Calculated properties

With SevenNet-l3i5 (machine-learned potential), we obtain for Sr2AsNbO6 (P4/mmm) a cell volume per atom of 13.6 Å^3/atom. With PET-MAD-S 1.6 (machine-learned potential), we obtain for Cu2CdWO4 (I4mm) (pressurized to 8 GPa) (remark: doubtful) a cell volume per atom of 12.3 Å^3/atom. With DFT-PBE, we obtain for beta-quartz germanium dioxide a cell volume per atom of 16.8 Å^3/atom. As measured, GeO2 (P42/mnm) has a volume of 9.26 Å³/atom (diffraction). Calculations on LaYO3 (P3m1) with DFT (LDA) yield a cell volume per atom of 14.3 Å^3/atom. With DFT-PBEsol, we obtain for ScCu3In2O6 (C2/m) a cell volume per atom of 13.4 Å^3/atom. Calculations on ordered ZnSe0.875Te0.125 (R3m) (uniaxial [0001] strain of +1.5%) with Stillinger-Weber (force field) yield a cell volume per atom of 23.8 Å^3/atom. With DFT-PBEsol, we obtain for Cd5HgSe6 (P-3m1) (at 1 GPa) a cell volume per atom of 22.1 Å^3/atom. Calculations on PtCo2Al6 (P4/mmm) (pressurized to 4 GPa) with SevenNet-l3i5 (machine-learned potential) yield a cell volume per atom of 15.3 Å^3/atom. With revPBE+D3(BJ), we obtain for ordered Al0.75Ga0.25P (P-43m) a cell volume per atom of 19.8 Å^3/atom. With DFT-PBE, we obtain for Sb2CuSn (Fm-3m) a cell volume per atom of 24.6 Å^3/atom. With DFT-PBE, we obtain for CuAu-I-type MnNi (pressurized to 12 GPa) (remark: doubtful: the run may have ended in a false, metastable or unconverged electronic or spin state) a cell volume per atom of 10.9 Å^3/atom. Measurements on MnNi (P4/mmm) at ambient pressure find a volume of 11.89 Å³/atom (diffraction). With r2SCAN+D3(BJ), we obtain for Mo4SSeTe6 (Pm) (uniaxial [010] strain of +0.5%) a cell volume per atom of 23.8 Å^3/atom.